Simulation summary

Experiment gives unstrained SrRuO3 (phase not stated) a band gap of 0 eV (metallic, no gap). PBEsol gives tetragonal SrRuO3 (I4/mcm, No. 140) (uniaxial strain ε = +0.75% along [100]) a calculated band gap of 0.0 eV. rSCAN predicts that a sheet of WSSe has a calculated band gap of 2.0 eV. Measurements on AlN (phase not stated) find a band gap of 6.2 eV (298 K, second group's measurement, ±0.1 eV, optical absorption). r2SCAN gives hexagonal AlN (P-6m2, No. 187) a calculated band gap of 0.8 eV. LDA predicts that tetragonal Al4NbRu5 (P4/m, No. 83) (+3% [110]/[001] shear strain) has a calculated band gap of 0.0 eV. HSE06@PBE gives tetragonal Cd2SSe (P-4m2, No. 115) a calculated band gap of 1.6 eV. As measured, unstrained LaPt2Si2 (P4/nmm) has a band gap of 0 eV (a metal, no gap). PBE predicts that tetragonal LaPt2Si2 (P4/nmm, No. 129) (+2.4% [001]/[110] shear strain) has a calculated band gap of 0.0 eV. PBEsol gives a two-dimensional crystal of GeSb2SeTe3 (uniaxial strain ε_yy = +2.4%, y in-plane and ⊥ shortest lattice vector) a calculated band gap of 0.5 eV. r2SCAN predicts that rhombohedral InAlO3 (R3c, No. 161) has a calculated band gap of 3.1 eV. Experimentally, CdTe (P63mc) has a band gap of 1.47 eV (film, UV-Vis absorption). PBEsol predicts that wurtzite CdTe (P6_3mc, No. 186) (-3% (0001) biaxial strain) has a calculated band gap of 0.6 eV. HSE06@PBE predicts that triclinic SiPCl (P1, No. 1) (uniaxial strain ε = -0.8% along [001]) has a calculated band gap of 1.3 eV. HSE06 predicts that orthorhombic Pb2ZrTiO6 (Pmm2, No. 25) (ε_biax = +1% in the (001) plane, all other strains zero) has a calculated band gap of 3.4 eV. Measurements on unstrained ReSSe (alloy, P-1) find an optical gap of 1.39 eV (exciton peak in optical absorption). r²SCAN+rVV10 gives trigonal ReSSe (P-3m1, No. 164) (+3% (0001) biaxial strain) a calculated band gap of 0.0 eV.